GGA-PBEsol predicts that tin at the aluminum position (Sn_Al) in YGaAl2 [P4/mmm] (on 1 of 16 sublattice sites) has a density of states within about 0.4 eV of the Fermi level of 0.347 states/eV per atom.

r²SCAN predicts that CaPd6Cu6 [C2/m] has a lattice constant a of 10.06 Å, a lattice constant b of 8.580 Å and a lattice constant c of 4.918 Å.

r²SCAN gives TiRuCoAl [F-43m] a volume of 12.9 Å³/atom.

LDA gives rhombohedral double perovskite Ba2BiTaO6 a calculated widest gap near the Fermi level of 2.455 eV and a calculated gap between filled and empty levels of 2.455 eV. Experiment gives Ba2BiTaO6 (R-3) a band gap of 3.2 eV (film, 40 nm, optical absorption).

GGA-PBEsol gives FeCoSn2 [P4/mmm] a density of 9.815 g/cm³, a mean distance to the nearest neighbour of 2.685 Å, a mean distance from Co to its 8 nearest neighbours of 2.685 Å and a mean distance from Fe to its 8 nearest neighbours of 2.685 Å.

HSE06 predicts that the (001) face of CrRu3 [Pmmn] (t_film = 9.2 Å) (remark: doubtful: it includes the strain energy of another functional's geometry) has a surface energy of 2.73 J/m2.

r2SCAN+D4 predicts that mercury at the gallium position (Hg_Ga) in InGaS2 [I4/mcm] (on 1 of 8 sublattice sites) has a substitution energy of 2.31 eV.

GGA-PBEsol predicts that PdAu2Sn2Sb2 [C2/m] has a density of states within about 0.2 eV of the Fermi level of 0.424 states/eV per atom.

LDA gives the (110) face of TaRhCoZn [F-43m] (t_film = 8.5 Å) a magnetic moment of 0.00 μB/atom.

r²SCAN predicts that AuIn6Bi2 [P2/m] has a lattice constant a of 7.584 Å, a lattice constant b of 4.661 Å, a lattice constant c of 8.239 Å, a density of 8.219 g/cm³, a mean distance to the nearest neighbour of 2.906 Å and a β of the conventional cell of 115.2 °.

r2SCAN+D3(BJ) gives MgV2Cl6 [C2/m] (remark: not the ground state) a lattice constant a of 13.09 Å, a lattice constant b of 3.618 Å and a lattice constant c of 8.500 Å.

HSE06 gives chi-WCo3 a density of states within about 0.4 eV of the Fermi level of 0.354 states/eV per atom, a spin polarisation near the Fermi level of 12.49 % and a largest spin moment on one atom of 1.108 μB.

rev-vdW-DF2 gives LuH2Br [R-3m] (remark: doubtful: it includes the strain energy of another functional's geometry) a formation energy of -1.21 eV/atom.

r²SCAN gives the (100) face of CsO2Cl [Cmcm] (t_film = 9.7 Å) a surface energy of 0.23 J/m2.

r2SCAN+D3(BJ) predicts that the (100) face of ZrIn2Al [I4/mmm] (t_film = 6.2 Å) has a surface energy of 1.60 J/m2.

HSE06 gives a neutral vacancy on the germanium sublattice (V_Ge) in Zr3Ti3Ge2P [P-62m] (cell size N_atoms = 27) a density of states within about 0.4 eV of the Fermi level of 0.394 states/eV per atom.